A Bi-on-W substitution in ordered W0.5Mo0.5S1.5Se0.5 (space group #156) (on 1 of 4 sublattice sites) was studied in rev-vdW-DF2, where its computed gap between the highest occupied and lowest unoccupied levels equals 0.000 eV. Within optB88-vdW, an Ag-on-Zn substitution (site 1 of 2) in Pb2ZnO3 (space group #99) (on 1 of 4 sublattice sites) is found to have a computed gap between the highest occupied and lowest unoccupied levels of 0.000 eV. A Sn-on-Ga substitution (next to 1 P and 3 Sb) in Ga3PAsSb (space group #156) (dopant: Sn, 8.33%) was studied in r2SCAN+D3(BJ), where its computed gap between the highest occupied and lowest unoccupied levels equals 0.000 eV. A Sb-on-Si substitution (site 5 of 5) in ordered Ge0.5Si2.5N4 (space group #6) (dopant: Sb, 20%) was studied in r2SCAN0, where its computed gap between the highest occupied and lowest unoccupied levels equals 1.550 eV, its total magnetic moment per cell equals 0.998 μB and its max. atomic spin moment ms equals 0.307 μB. A Sn-on-In substitution in CuPt-ordered In0.5Ga0.5As (on 1 of 7 sublattice sites) was studied in PBE+D3(BJ), where its computed gap between the highest occupied and lowest unoccupied levels equals 0.000 eV. A neutral As vacancy (site 2 of 5) in ordered In0.4Ga0.6As (space group #8) (40-atom supercell) was studied in PBEsol, where its computed gap between the highest occupied and lowest unoccupied levels equals 0.000 eV. A N-on-O substitution in rhombohedral indium(III) oxide (dopant: N, 8.33%) was studied in LDA, where its computed gap between the highest occupied and lowest unoccupied levels equals 0.083 eV. A vanadium-on-Ti substitution in titanium dioxide (space group #74) (1-in-10 doping, with +3% equibiaxial strain parallel to (100)) was studied in PBE0+D3(BJ), where its computed gap between the highest occupied and lowest unoccupied levels equals 3.366 eV, its total magnetic moment per cell equals 1 μB and its max. atomic spin moment ms equals 0.780 μB. A neutral Ga-on-As antisite (site 6 of 8) in GaAlAs2 (space group P3m1) (48-atom cell) was studied in PBEsol, where its computed gap between the highest occupied and lowest unoccupied levels equals 0.000 eV. A P-on-O substitution (4-fold site) in M'-yttrium tantalate (dopant: P, 6.25%) was studied in HSE06@PBE, where its computed gap between the highest occupied and lowest unoccupied levels equals 1.625 eV and its max. atomic spin moment ms equals 0.206 μB. A Ga-on-Zn substitution (site 3 of 5) in CdZn5S3Se3 (space group #156) (dopant: Ga, 20%) was studied in r2SCAN, where its computed gap between the highest occupied and lowest unoccupied levels equals 0.000 eV. A neutral O vacancy (2-fold site) in grattarolaite (Fe3PO7) (space group #160) (33-atom supercell) was studied in PBEsol (remark: not the ground state; doubtful), where its computed gap between the highest occupied and lowest unoccupied levels equals 0.000 eV. Within r2SCAN, Ga substituting for Mn in wolframite-type MnMoO4 (space group P2/c) (1 in 4) (remark: not the ground state) is found to have a computed gap between the highest occupied and lowest unoccupied levels of 0.000 eV. Within HSEsol, HfSnS2Se2 (space group Pm) (remark: doubtful: the step to a band edge, which was taken from another method's bands, may not hold here) is found to have a computed gap between the highest occupied and lowest unoccupied levels of 0.000 eV. Within PBE, In substituting for Zn (site 5 of 6) in CdZn3O4 (space group Cm) (1 in 12) is found to have a computed gap between the highest occupied and lowest unoccupied levels of 0.000 eV and a computed widest band gap in the vicinity of the Fermi level of 0.300 eV. Measurements on CdZn3O4 (alloy, P63mc) find a band gap of 2.46 eV (film, near-band-edge luminescence). Within PBEsol, a neutral Sn-on-Si antisite defect (site 1 of 6) in SnSi11 (space group #115) (24-atom supercell) is found to have a computed gap between the highest occupied and lowest unoccupied levels of 0.000 eV. A N-on-C substitution in zinc-blende tin carbide (dopant: N, 12.5%) was studied in LDA, where its computed gap between the highest occupied and lowest unoccupied levels equals 0.000 eV. Within B3LYP, an As-on-Se substitution in ordered CdSe0.5Te0.5 (space group #115) (on 1 of 8 sublattice sites) is found to have a computed gap between the highest occupied and lowest unoccupied levels of 0.580 eV, a total magnetic moment per cell of 1 μB and a max. atomic spin moment ms of 0.195 μB. A neutral Ge vacancy (site 5 of 8) in ordered Sn0.0625Si0.4375Ge0.5 (space group #6) (32-atom supercell) was studied in PBEsol, where its computed gap between the highest occupied and lowest unoccupied levels equals 0.000 eV. An In-on-Hg substitution (next to 4 Te) in ordered Cd0.6Hg0.4Se0.4Te0.6 (space group #8) (on 1 of 6 sublattice sites) was studied in PBEsol, where its computed gap between the highest occupied and lowest unoccupied levels equals 0.000 eV. Within r2SCAN, Ge substituting for Sb in CsRbAgSbCl6 (space group F-43m) (1 in 4) is found to have a computed gap between the highest occupied and lowest unoccupied levels of 0.000 eV. Within PBEsol, TaNbAs2 (space group Imm2) is found to have a computed gap between the highest occupied and lowest unoccupied levels of 0.000 eV. Within PBE, wurtzite mercury sulfide is found to have a computed gap between the highest occupied and lowest unoccupied levels of 0.000 eV and a computed widest band gap in the vicinity of the Fermi level of 0.207 eV. When HgS (cinnabar (alpha), P3121) is measured, the band gap is 2.1 eV (direct). InGaAsBi (space group R3m) was studied in HSE06, where its computed gap between the highest occupied and lowest unoccupied levels equals 0.000 eV. Within PBE, a neutral S vacancy (next to 5 Pb and 1 Sn) in Pb3SnS4 (space group #123) (32-atom supercell) is found to have a computed gap between the highest occupied and lowest unoccupied levels of 0.000 eV. A neutral Sn vacancy (site 2 of 2) in SnSi2 (space group #156) (24-atom supercell) was studied in r2SCAN, where its computed gap between the highest occupied and lowest unoccupied levels equals 0.000 eV. Within HSE06, a neutral Te vacancy (next to 3 Sb) in a sheet of SnScSbTe4 (28-atom supercell) is found to have a computed gap between the highest occupied and lowest unoccupied levels of 0.000 eV. Within r2SCAN+rVV10, a neutral Te-on-W antisite defect (site 2 of 3) in ordered WSe1.5Te0.5 (space group #8) (24-atom supercell) is found to have a computed gap between the highest occupied and lowest unoccupied levels of 0.000 eV. Within r2SCAN, a neutral In vacancy in antiperovskite Y3InC (35-atom supercell) is found to have a computed gap between the highest occupied and lowest unoccupied levels of 0.000 eV. Within PBEsol+D3(BJ), a neutral Ga vacancy (site 2 of 3) in ordered In0.4Ga0.6Sb (space group #8) (30-atom supercell) (remark: doubtful: the moment doesn't fit the electron count, so bands are partly filled on this k-mesh) is found to have a computed gap between the highest occupied and lowest unoccupied levels of 0.000 eV. Within LDA, a neutral W-on-Te antisite (next to 3 W) in WMoTe4 (space group P-6m2) (24-atom cell) is found to have a computed gap between the highest occupied and lowest unoccupied levels of 0.000 eV. A neutral Te-on-Mo antisite defect in ordered W0.5Mo0.5S1.5Te0.5 (space group #156) (24-atom supercell) was studied in optB88-vdW, where its computed gap between the highest occupied and lowest unoccupied levels equals 0.000 eV.